Simulation summary

DFT-PBEsol predicts that the (111) surface of CaCl2 (Fm-3m) (11.5 Å film) has an electron affinity of 2.28 eV.
DFT-PBEsol predicts that ordered Mg0.5Zn0.5O (No. 65) has a mean electronic relative permittivity of 3.609 and a long-wavelength refractive index (mean over directions) of 1.900.
DFT (LDA) predicts that HfNbZr4Ti2Si8 (No. 6) (remark: doubtful: it includes the strain energy of another functional's geometry) has an energy of mixing from HfZr2TiSi4 and NbZr2TiSi4 in the Pm structure of -4.593 meV/atom.
DFT-PBE gives rock-salt InN (No. 225) (remark: doubtful: it includes the strain energy of another functional's geometry) an energy of formation of 0.32 eV per atom. Experiment gives InN (P63mc) a formation enthalpy of -17 kJ/mol.
PBE0 gives the (11-20) ordered Cd0.5Zn0.5Se0.25Te0.75 surface (No. 160) (11.1 Å thick layer) an ionization potential of 6.18 eV.
DFT (LDA) gives N substituting for O in Ba2CaOsO6 (No. 225) (16.7% N doping) a density of states within about 0.4 eV of the Fermi level of 0.295 states/eV per atom, a net spin moment of the cell of 0.000 μB and a largest spin moment on one atom of 0.000 μB.
DFT (r2SCAN) predicts that N substituting for S (next to 2 Nb and 1 Ti) in TiNbS4 (No. 65) (1 out of 16) has a density of states within about 0.4 eV of the Fermi level of 0.366 states/eV per atom.
PBEsol+D3 predicts that a sheet of ordered AlSe0.5S0.5 (No. 160) (3-layer) has an electron affinity of 4.16 eV.
PBE+D3(BJ) gives a sheet of Sb2Se3 (Pnma) (2 layers) an ionization potential of 4.96 eV. Measurements on Sb2Se3 (orthorhombic, Pbnm setting, Pnma) find an ionisation energy of 5.13 eV ((100) face, XPS valence band edge and secondary electron cut-off).
PET-MAD-S 1.6 (machine-learned potential) gives the (100) FeB-type TiSi surface (9.7 Å thick layer) a surface energy of 2.66 J/m².
PET-OMAD-S (machine-learned potential) gives Mo3Ag2 (No. 12) an energy of formation of 0.46 eV per atom.
DFT (r2SCAN) predicts that Na2CuF4 (No. 14) has a net moment of 0.14 μB per atom.
DFT (LDA) gives the (0001) surface of α-quartz SiO2 (P3221) (9.1 Å film) an electron affinity of 4.87 eV. In experiments on SiO2 (amorphous), the electron affinity is 0.9 eV (300 K, approximate).
rev-vdW-DF2 gives C substituting for B in YRu3B2 (P6/mmm) (16.7% C) a density of states within about 0.4 eV of the Fermi level of 0.622 states/eV per atom.
DFT (r2SCAN) gives Ge substituting for Si (site 2 of 4) in TiPt3Si4 (No. 6) (1 out of 16) a density of states within about 0.4 eV of the Fermi level of 0.441 states/eV per atom.
DFT-PBEsol gives the (110) MnCoPtNi surface (No. 25) (4.3 Å thick layer) a density of states within about 0.2 eV of the Fermi level of 1.278 states/eV per atom, a spin polarisation near the Fermi level of -60.00 % and a largest spin moment on one atom of 3.646 μB.
DFT (LDA) predicts that the (100) surface of SnGeO4 (Cmmm) (12.9 Å film) (remark: doubtful: it includes the strain energy of another functional's geometry) has a surface energy of 1.42 J/m².
DFT-PBE predicts that the (001) MoP4 surface (No. 15) (8.2 Å thick layer) has a work function of 4.82 eV.
DFT-PBEsol gives Ta3Mo (No. 225) a density of states within about 0.4 eV of the Fermi level of 1.020 states/eV per atom, a Drude plasma energy (mean over directions) of 8.491 eV, a resistivity times mean free path, ρλ (mean over directions) of 4.891 10⁻¹⁶ Ω m² and an energy of mixing from Mo and Ta in the Im-3m structure of -68.61 meV/atom.
mBJ gives Ge2Bi2S5 (Cm) a computed band gap of 0.83 eV.
DFT-PBE predicts that NbPt2 (No. 71) has a volume of 16.1 Å³ per atom. In the lab, NbPt2 (Immm) shows a volume of 15.60 Å³/atom (diffraction).
PBE+D3(BJ) gives a sheet of AgP2BiSe6 (No. 148) (3-layer) (remark: doubtful) an ionization potential of 5.56 eV.
DFT-PBEsol predicts that ordered In0.8Al0.2P0.6As0.4 (No. 8) has a mean electron mass of 0.05 electron masses.
revPBE gives the (11-20) B2PSb surface (No. 156) (6.9 Å thick layer) an electron affinity of 4.12 eV.
DFT (r2SCAN) predicts that HfTaN2 (No. 187) has a volume of 11.0 Å³ per atom.
DFT (r2SCAN) gives HfVO4 (No. 109) a net moment of 0.17 μB per atom.
DFT-PBE predicts that CuZnSe2 (No. 160) has a lattice constant a of 3.962 Å, a lattice constant c of 19.60 Å, a density of 5.362 g/cm³, a mean distance to the nearest neighbour of 2.424 Å and a shortest distance between two atoms of 2.405 Å.
PET-OMat-S (machine-learned potential) gives a neutral Se-on-Sb antisite in a sheet of InSbSe3 (20-atom cell, from the pure elements) a defect formation energy of 1.42 eV.
DFT (LDA) predicts that a sheet of YBr3 (No. 12) (1-layer) has an electron affinity of 3.75 eV.
PET-OMat-S (machine-learned potential) gives Al5InGa2P6As2 (P1) a volume of 22.2 Å³ per atom.
HSE06@PBE gives a sheet of MoSTe (Cm) (2 layers) a computed smallest direct gap of 1.411 eV.
DFT-PBEsol gives ordered InP0.5Sb0.5 (No. 156) a lattice constant a of 4.362 Å, a lattice constant c of 7.212 Å, a density of 5.342 g/cm³, a mean distance to the nearest neighbour of 2.619 Å and a shortest distance between two atoms of 2.550 Å.